| Crystal | Space group | Case | experimental value | Theory | Remark | Result |
|---|---|---|---|---|---|---|
| monoclinic BaAl2O4 (barium aluminate) | No. 5 | uniaxial ε_[001] = -3.6%, ε⊥ = 0 | unstrained BaAl2O4 (P63): refractive index 1.683 (at 589 nm) | HSE06+BSE | - | refractive index at 589 nm with excitons 1.803 |
| tetragonal Sn8PbGe | No. 83 | - | - | DFT (r2SCAN) | - | calculated band gap 0.00 eV |
| rhombohedral Sc4S | No. 166 | - | - | MACE-MPA-0 (machine-learned potential) | - | lowest optical phonon at the zone centre (negative if imaginary) 72.86 cm⁻¹ |
| tetragonal BaCaMg | No. 107 | - | - | DFT (r2SCAN) | - | volume 42.3 Å³/atom |
| inverse Heusler Fe2NiGa | - | - | - | DFT (PBEsol) | - | lowest optical phonon at the zone centre (negative if imaginary) 214.2 cm⁻¹ |
| rhombohedral Ba2AuP | No. 160 | - | - | PET-OMAD-S (machine-learned potential) | without LO-TO splitting | highest zone-center phonon 202 cm-1 |
| tetragonal PtNi2Ga | No. 119 | - | - | hybrid DFT (HSE06) | - | magnetic moment 0.42 μB/atom |
| monoclinic CsKCd2SPo2 | No. 8 | biaxial ε∥ = +1.2%, (001) plane | - | DFT (r2SCAN) | - | calculated band gap 1.42 eV |
| wolframite indium niobate | - | - | bulk modulus 179 GPa (wolframite) | DFT (r2SCAN) | - | bulk modulus 182 GPa |
| monoclinic BeZnS2 | No. 8 | - | - | SG4 | doubtful | electron effective mass 0.40 m_e |
| B11 TiAg | P4/nmm | +3.6% shear strain between [100] and [001] | - | PBEsol+DMFT | - | calculated band gap 0.00 eV |
| trigonal Ti2TaW3 | No. 156 | - | - | DFT-LDA | doubtful: it includes the strain energy of another functional's geometry | formation energy -0.05 eV/atom |
| BaSe3 | Pc | - | - | DFT (r2SCAN) | doubtful: it relaxed to a cell whose proportions differ from the given one's by over 8% | transverse speed of sound in a polycrystal 1.181 km/s; elastic Debye temperature 124.3 K |
| triclinic BaSrAgAuO4 | No. 2 | - | - | DFT (r2SCAN) | - | volume 16.8 Å³/atom |
| L12 FePd3 | - | - | ordered moment 2.73 μB (ordered AuCu3 type, for Fe) | DFT (PBEsol) | - | density of states within about 0.2 eV of the Fermi level 0.888 states/eV per atom; spin polarisation near the Fermi level -51.55 %; largest spin moment on one atom 3.324 μB |
| orthorhombic Rb2PdSe2 | No. 71 | - | - | MACE-MPA-0 (machine-learned potential) | - | volume 30.6 Å³/atom |
| trigonal TiSn3S3Se5 | No. 156 | -0.8% uniaxial deformation along [1-100] | - | optB88-vdW | doubtful: the cells may differ in a second way, such as a distortion that only some of them made, so their differences needn't come from the stated change | calculated band gap 0.28 eV |
| Zr3Pt2RuZn3 | P-62m | - | - | PET-OMAD-S (machine-learned potential) | - | shear modulus (Hill average) 55.12 GPa; Young's modulus (Hill average) 147.5 GPa; elastic constant C11 239.5 GPa; elastic constant C12 137.6 GPa; elastic constant C13 122.4 GPa; elastic constant C33 163.6 GPa |
| TiGeO4 | I-4m2 | -2% biaxial strain in the (001) plane | - | DFT (r2SCAN) | - | energy relative to the unstrained cell 9.322 meV/atom; mean in-plane stress, positive in tension -6.756 GPa |
| HfPtPdCu | I-4m2 | +0.8% biaxial strain in the (001) plane | - | MACE-MPA-0 (machine-learned potential) | - | energy relative to the unstrained cell 1.277 meV/atom; mean in-plane stress, positive in tension 1.597 GPa |
| cubic Ba2ScZrO6 | No. 225 | - | - | PET-OMAD-S (machine-learned potential) | without LO-TO splitting | highest zone-center phonon 729 cm-1 |
| cubic Ba3PtN | No. 221 | - | - | DFT (PBEsol) | - | Drude plasma energy (mean over directions) 3.185 eV; resistivity times mean free path, ρλ (mean over directions) 23.69 10⁻¹⁶ Ω m²; Poisson's ratio (Hill average) 0.317; longitudinal speed of sound in a polycrystal 3.010 km/s; transverse speed of sound in a polycrystal 1.557 km/s; elastic Debye temperature 167.8 K |
| Ca2NF | R-3m | - | - | PET-OMAD-S (machine-learned potential) | - | bulk modulus 67 GPa |
| orthorhombic CoNi2 | No. 69 | - | - | DFT (r2SCAN) | - | density of states within about 0.4 eV of the Fermi level 0.910 states/eV per atom; spin polarisation near the Fermi level -70.26 %; largest spin moment on one atom 1.983 μB |
| Ba4SrN2S2 | C2/m | - | - | DFT (r2SCAN) | doubtful | mean electronic relative permittivity 5.738; long-wavelength refractive index (mean over directions) 2.395 |
| ScRuNiAl | F-43m | - | - | DFT (PBEsol) | without LO-TO splitting | highest zone-center phonon 309 cm-1 |
| cubic HfZr3O | No. 221 | - | - | DFT-LDA | - | density of states within about 0.2 eV of the Fermi level 0.791 states/eV per atom |
| rhombohedral CaS2O6 | No. 146 | - | - | HSE06+D3(BJ) | - | formation energy -1.85 eV/atom |
| orthorhombic YPd3Au2 | No. 65 | - | - | DFT (PBEsol) | - | density of states within about 0.4 eV of the Fermi level 0.529 states/eV per atom; highest zone-centre vibration of the computed cell 275.5 cm⁻¹ |
| InGa5P6 | Pmm2 | - | - | B3PW91 | - | calculated smallest direct gap 2.605 eV |
| monoclinic ordered Mg0.5Zn0.5Se | No. 8 | - | - | DFT (PBEsol) | - | formation energy -0.93 eV/atom |
| triclinic GaPSSe3 | No. 1 | - | - | PBE0 | - | calculated smallest direct gap 3.721 eV |